Simulation summary

PET-OMAD-S (machine-learned potential) predicts that YRhAl4Ge2 (space group R-3m) has a cell volume per atom of 18.8 A^3/atom.

PBEsol+D3(BJ) gives Bi<sub>6</sub>S<sub>11</sub>I (space group P1) (intermediate pair) a calculated widest band gap in the vicinity of the Fermi level of 1.011 eV and a calculated electronic gap between occupied and empty levels of 1.011 eV.

HSE gives a (110)-oriented surface of Zn<sub>2</sub>Mg<sub>3</sub>Sr<sub>4</sub> (space group C2/m) (4.3-Å-thick slab) (remark: doubtful: it includes the strain energy of another functional's geometry) a surface energy σ of 0.57 J/m^2.

HSE gives a substitutional Ba impurity at the Ca site (site 2 of 2) in two-layer pseudowollastonite (monocalcium silicate) (1 out of 6) a calculated widest band gap in the vicinity of the Fermi level of 6.449 eV and a calculated electronic gap between occupied and empty levels of 6.449 eV.

MACE-MPA-0+D3(BJ) (machine-learned potential) predicts that a neutral Pd vacancy (6-fold site) in Pd2AgS3 (space group P-3m1) (36-atom cell, from the pure elements) has an energy of formation of 2.34 eV.

r²SCAN gives a (010)-oriented surface of Au<sub>4</sub>Pd<sub>3</sub> (space group Immm) (5.9-Å-thick slab) a vacuum work function of 5.12 eV.

GGA-PBEsol gives a (110)-oriented surface of Rb<sub>2</sub>Te<sub>5</sub> (space group C2/m) (6.7-Å-thick slab) an EA of 2.82 eV.

revM11 predicts that VY<sub>2</sub>O<sub>5</sub> (space group C2/c) has a calculated electronic gap between occupied and empty levels of 9.426 eV and a highest spin moment of any atom of 0.923 μB.

PBEsol+DMFT gives Ni3Sb (space group Pm-3n) a maximum PM-phase persistent d-shell moment of 0.118 μB and a largest instantaneous d-shell magnetic moment of 0.973 μB.

DD-RSH-CAM gives MgRa<sub>2</sub>F<sub>6</sub> (space group I4/mmm) a calculated widest band gap in the vicinity of the Fermi level of 11.96 eV and a calculated electronic gap between occupied and empty levels of 11.96 eV.

PET-OMat-S (machine-learned potential) predicts that a substitutional Sr impurity at the Ca site (3-fold site) in Au<sub>2</sub>Ca<sub>5</sub> (space group P-1) (1 out of 20) has a ΔE<sub>sub</sub> of 0.13 eV.

r²SCAN+rVV10 predicts that the neutral H interstitial in alpha-PbO2-type manganous fluoride (supercell of 24 atoms, under fluorine-rich conditions) (remark: doubtful: it includes the strain energy of another functional's geometry) has an energy of formation of 2.04 eV.

r²SCAN+rVV10 gives a sheet of SnB2O3F2 (space group P31m) (1 layer) a calculated band gap of 4.52 eV. As measured, bulk SnB2O3F2 (P31m) has a band gap of 5.1 eV (powder, UV-vis reflectance).

r²SCAN predicts that a substitutional Ag impurity at the Ni site (site 1 of 2) in Al<sub>6</sub>Cu<sub>3</sub>Ni<sub>2</sub>Pt (space group P4mm) (1 out of 8) has a near-Fermi-level density of states (DOS, window half-width ≈ 0.4 eV) of 0.231 states/eV per atom.

MS1 predicts that Sn<sub>4</sub>Ge<sub>4</sub>AsO<sub>15</sub> (space group Imm2) has a calculated electronic gap between occupied and empty levels of 0.000 eV.

SOGGA gives a (010)-oriented surface of Al<sub>5</sub>PAsSb<sub>3</sub> (space group Imm2) (8.4-Å-thick slab) an EA of 4.22 eV.

HSE gives a neutral Ga antisite on the Nb site in Al<sub>3</sub>Ga<sub>3</sub>Nb<sub>2</sub> (space group P-4m2) (32-atom simulation cell, with respect to the elemental phases) (remark: doubtful: it includes the strain energy of another functional's geometry) an energy of formation of 3.69 eV.

GGA-PBEsol predicts that C substituting for N in ZnHfN2 (space group I-42d) (1 in 16) has a ΔE<sub>sub</sub> of 4.11 eV.

MGGAC predicts that a substitutional Au impurity at the Mg site in IrMgNaH<sub>6</sub> (space group F-43m) (1 out of 4) has a calculated widest band gap in the vicinity of the Fermi level of 3.467 eV and a calculated electronic gap between occupied and empty levels of 0.000 eV.

LDA predicts that a (100)-oriented surface of PdRhFe (space group P4/nmm) (5.4-Å-thick slab) has a near-Fermi-level density of states (DOS, window half-width ≈ 0.2 eV) of 1.308 states/eV per atom, a spin polarization around the Fermi energy of -7.61 % and a highest spin moment of any atom of 3.148 μB.

r²SCAN gives Ti<sub>5</sub>NbC<sub>6</sub> (space group P2/m) a cell parameter a of 5.333 Å, a b-axis lattice constant of 3.083 Å and a unit cell dimension c of 7.539 Å.

GGA-PBEsol predicts that a neutral Te vacancy defect (next to 3 Cd and 1 Hg) in HgCd<sub>5</sub>S<sub>4</sub>Te<sub>2</sub> (space group P1) (24-atom simulation cell, with respect to the elemental phases) has an energy of formation of 1.49 eV.

rev-vdW-DF2 predicts that In substituting for Al in BaSrPdAl (space group R3m) (1 in 7) (remark: doubtful: it includes the strain energy of another functional's geometry) has a ΔE<sub>sub</sub> of -0.03 eV.

PBEsol+D3(BJ) gives Ga3AlB4N8 (space group Pm) (remark: doubtful: it includes the strain energy of another functional's geometry) an enthalpy of formation of -0.70 eV per atom.